Calculated properties

Q: What does evGW0@r2SCAN give for tetragonal lithium hexafluorotitanate (Li<sub>2</sub>TiF<sub>6</sub>) [#136]?
A: The calculated minimum vertical band gap is 9.529 eV.

Q: What does r2SCANh give for C6H2F4O2 [P21/c] (at 0.5 GPa)?
A: The calculated minimum vertical band gap is 4.105 eV.

Q: What does r²SCAN give for tetragonal silver thiophosphate (Ag<sub>3</sub>PS<sub>4</sub>) [#121] ((001) plane strained biaxially by -3%, remaining dimensions unchanged)?
A: The calculated minimum vertical band gap is 1.884 eV.
In experiments on unstrained Ag3PS4 (Pmn21), the band gap is 2.43 eV (powder, diffuse reflectance).

Q: What does LDA give for cubic Sn<sub>3</sub>P<sub>4</sub> [#215]?
A: The calculated minimum vertical band gap is 0.745 eV.